First-principles data

Q: What does DFT-PBEsol give for K2PdS2 [Cmc21]?
A: The Voigt–Reuss–Hill shear modulus is 14.42 GPa, the polycrystalline Young's modulus (Hill) is 38.18 GPa, the ν$_H$ is 0.324, the longitudinal sound velocity v$_l$ (polycrystalline) is 4.036 km/s and the transverse wave speed c$_T$ in a polycrystalline solid is 2.059 km/s.

Q: What does DFT-r2SCAN give for a vanadium-on-germanium substitution in GeAs$_2$Te$_4$ [R-3m, #166] (1 in 4) (remark: doubtful: it includes the strain energy of another functional's geometry)?
A: The substitution energy E$_{sub}$ is -1.01 eV.

Task: estimate the vdW-DF2 result for a silicon-on-germanium substitution (next to 1 Ni, 3 Ru and 5 Ti) in Ti$_2$RuNiGe$_2$ [Pmn2$_1$, #31] (1 in 8).
Answer: density of states within about 0.4 eV of the Fermi energy 0.695 states/eV per atom

Task: estimate the DFT-r2SCAN result for Cu$_7$IrAl$_8$O$_{16}$ [C2/m, #12] (middle pair) (remark: doubtful: the reference from which the result counts may be unsound).
Answer: pair association energy (negative favors association) -0.308 eV

Q: What does DFT-PBEsol give for Ti2Pt3Cu3 [R32]?
A: The volume is 14.0 Å3/atom.

In experiments on undoped MgGeO3 (Pbca), the optical gap is 5.68 eV (polycrystal, 295 K, diffuse reflectance).
Task: estimate the DFT-r2SCAN result for a vanadium-on-germanium substitution in post-perovskite magnesium metagermanate (1 in 6).
Answer: calculated max. energy gap near E$_F$ 1.093 eV and calculated highest occupied to lowest unoccupied eigenvalue gap 1.093 eV

Task: estimate the DFT (LDA) result for a titanium-on-tellurium substitution in beta-tellurium trioxide (1 in 8).
Answer: net magnetic moment of the simulation cell (spin only) 2 μ_B and largest local magnetic moment (spin contribution) 0.126 μ_B

Task: estimate the DFT (LDA) result for Hf$_2$TaZr$_3$GaBi$_2$ [Amm2, #38].
Answer: density of states within about 0.4 eV of the Fermi energy 0.627 states/eV per atom